Calculated properties

According to GGA-PBEsol, tetragonal CrCo8 (space group I4/mmm) (remark: doubtful) has a DOS within ~0.2 eV of EF of 1.252 states/eV per atom, a spin polarisation near the Fermi level of -54.53 %, a GH of 127.0 GPa, a modulus of elasticity (Hill average) of 321.4 GPa, a single-crystal elastic constant C11 of 435.6 GPa and a single-crystal elastic constant C12 of 64.73 GPa. At the HSE level, orthorhombic Y2Rh2In (space group Immm) shows a DOS within ~0.2 eV of EF of 0.468 states/eV per atom, a GH of 32.30 GPa, a modulus of elasticity (Hill average) of 88.06 GPa, a Voigt-Reuss-Hill Poisson ratio ν_VRH of 0.363, a vL (polycrystal) of 4.388 km/s and a polycrystalline transverse sound velocity of 2.033 km/s. According to rVV10, tetragonal Hf2MoSb (space group P4/mmm) has a DOS within ~0.2 eV of EF of 0.733 states/eV per atom and a ⟨vF⟩ of 4.115 10⁵ m/s. In the lab, CoFe0.5Al0.5 (Pm-3m) shows an ordered moment of 2.68 μB (film, 10 nm, for Fe, 300 K, XMCD sum rules). According to GGA-PBEsol, L21 Co2FeAl (ε_[111] = -0.75%, uniaxial) has a DOS within ~0.2 eV of EF of 0.282 states/eV per atom, a ⟨vF⟩ of 5.974 10⁵ m/s, a spin polarisation near the Fermi level of 53.55 %, a maximum site-projected spin moment of 2.723 Bohr magnetons, an E_strain of 0.736 meV per atom and a uniaxial stress σ (positive in tension) of -2.884 GPa. At the WC level, VMoIrCu (space group Pmmm) shows a DOS within ~0.2 eV of EF of 0.684 states/eV per atom and a ⟨vF⟩ of 4.193 10⁵ m/s. At the PBEsol+SOC level, cubic LiAgZnIn (space group F-43m) shows a DOS within ~0.2 eV of EF of 0.258 states/eV per atom and a ⟨vF⟩ of 12.19 10⁵ m/s. At the GGA-PBEsol level, tetragonal CoNi2Ga (space group P4/mmm) (ε_[001] = -3%, uniaxial) shows a DOS within ~0.2 eV of EF of 1.128 states/eV per atom, a ⟨vF⟩ of 1.994 10⁵ m/s, a spin polarisation near the Fermi level of -72.60 %, a maximum site-projected spin moment of 1.281 Bohr magnetons, an E_strain of 4.534 meV per atom and a uniaxial stress σ (positive in tension) of -4.079 GPa. According to HSE, tetragonal La2PtAg (space group P4/mmm) has a DOS within ~0.2 eV of EF of 0.868 states/eV per atom and a ⟨vF⟩ of 5.131 10⁵ m/s. At the OFR2 level, PdAuSn (space group I4mm) shows a DOS within ~0.2 eV of EF of 0.353 states/eV per atom. According to AM05+SOC, rhombohedral Y2Rh (space group R-3m) (cell parameters taken from La2Rh) has a DOS within ~0.2 eV of EF of 0.870 states/eV per atom and a ⟨vF⟩ of 3.364 10⁵ m/s. At the optB86b-vdW level, Nb3Ru (space group Immm) shows a DOS within ~0.2 eV of EF of 0.625 states/eV per atom and a ⟨vF⟩ of 5.329 10⁵ m/s. At the MS-B86bl level, TiNbN2 (space group Pmma) shows a DOS within ~0.2 eV of EF of 0.468 states/eV per atom.